Simulation summary

Within r2SCAN, Ba2Ag3Ge5 [Ibam] is found to have a magnetic moment per atom of 0.0 μB per atom.

KGa5Sn8O16 [I-4] was studied in DD-r2SCANH with spin-orbit coupling, where its DD-r²SCANH direct–fundamental gap difference Eg,dir − Eg equals 0.08 eV.

Within anisotropic Eliashberg theory in PBEsol, NaCl-type LaO is found to have a critical temperature within the anisotropic Migdal–Eliashberg formalism of 2.8 K.

Within a learned potential, harmonic, on a structure that the potential relaxed and DFT didn't, BaAuPb3 [I4mm] (element: Ba) is found to have a MLIP-predicted lowest ω_opt(Γ) (< 0 if imaginary) of 28 cm^-1, a ML-potential frequency of the top Gamma-point phonon excluding the LO shift of 127 cm^-1, a lowest vibrational wavenumber among modes that double the unit cell (machine-learned force field, negative when imaginary) of 17 cm^-1, a most negative phonon frequency (MLIP, 0 if no imaginary modes) of 0 cm^-1, a phonon ω_max (MLIP) of 131 cm^-1 and an average phonon frequency from a machine-learning interatomic potential of 70 cm^-1.

CNCl [Pmmn] was studied in r2SCAN+D4, where its formation energy equals 0.3 eV per atom.

L21 Rh2CuSn was studied in r2SCAN, where its density equals 11.06 g/cm3, its energy relative to competing phases equals -88 meV per atom, its E_coh equals 4.88 eV per atom and its density of states at the Fermi level equals 0.39 per eV per atom.

Within PBEsol, NaLi2 [Fd-3m] is found to have an ωln of 17.8 meV and a λ × mean-squared phonon energy of 121 meV².

SrCaCu2Sb4 [P4mm] was studied in r2SCAN+rVV10, where its formation energy equals -0.6 eV per atom.

In experiments on PdTe2 (P-3m1), the volume is 23.90 Å³/atom (113 K, diffraction). Within PBEsol, PdTe2 [Pa-3] is found to have a mean atomic volume of 24 Å³ per atom.

K2NaZn3P3 [P-62m] was studied in rev-vdW-DF2, where its magnetic moment per atom equals 0.0 μB per atom.

Within r2SCAN+rVV10, Na2PtH6 [Fm-3m] is found to have a calculated Eg of 3.9 eV.

GaNbCl7 [Immm] was studied in HSE06, where its calculated Eg equals 2.3 eV.

Na2PdTe2 [Cmc21] (gap: own, wavelength: 589, thickness: 500) was studied in r2SCAN with independent particles and r2SCAN's gap, at long wavelengths, where its n(0) (IPA) equals 3.18 and its static birefringence Δn (IPA) equals 1.097.

potarite (PdHg) was studied in anisotropic Eliashberg theory in r2SCAN, where its anisotropic Migdal–Eliashberg critical temperature Tc calculated with r²SCAN equals 0.0 K.

NaNb2O4Br3 [Cmm2] was studied in r2SCAN, where its mean atomic volume equals 22 Å³ per atom.

Within r2SCAN+rVV10, In5N3 [P3m1] is found to have a calculated Eg of 0.0 eV.

Within r2SCAN, Ba2Ge2TeO9 [I222] is found to have a mean atomic volume of 14 Å³ per atom.

Li2RhP2 [Cmc21] was studied in r2SCAN, where its density equals 4.03 g/cm3, its E_coh equals 3.91 eV per atom and its density of states at the Fermi level equals 0.253 per eV per atom.

Within PBEsol, LaCuSn [P63mc] is found to have a density of 7.51 g/cm3 and a density of states at the Fermi level of 0.15 per eV per atom.

Within HSE06, KBeBr3 [Immm] is found to have a calculated smallest direct band-gap energy Eg,dir of 5.49 eV.

Ba4BiNTe [I4mm] (element: Ba) was studied in PBEsol, harmonic, where its one-dimensional root mean square displacement of barium atoms at 298 K (PBEsol) equals 0.135 angstrom.

Sr8H8I5Br3 [P4mm] was studied in r2SCAN+rVV10, where its calculated Eg equals 3.9 eV.

Within PBEsol, LiIr [P63/mmc] is found to have a phonon-limited resistivity along the most conductive direction at 300 K, including spin-orbit coupling of 10.38 μΩ-cm, a ratio of the largest to the smallest principal resistivity with spin-orbit coupling (SOC) of 166.51, a phonon contribution to the resistivity at 77 K (Ziman formula, spin-orbit effects included) of 2.63 μΩ-cm, a relative temperature coefficient of the electron-phonon resistivity, d(ln ρ)/dT, at 300 K with spin-orbit coupling (SOC) of 0.357 % per K, a Drude electron collision time at 300 K with spin-orbit effects included of 10.1 fs and a Drude plasma frequency ωp from PBEsol with SOC of 5.58 eV.

Ca2MgTl3 [P4/mmm] was studied in PBE, where its density equals 7.09 g/cm3, its energy relative to competing phases equals 28 meV per atom, its E_coh equals 2.20 eV per atom and its density of states at the Fermi level equals 0.48 per eV per atom.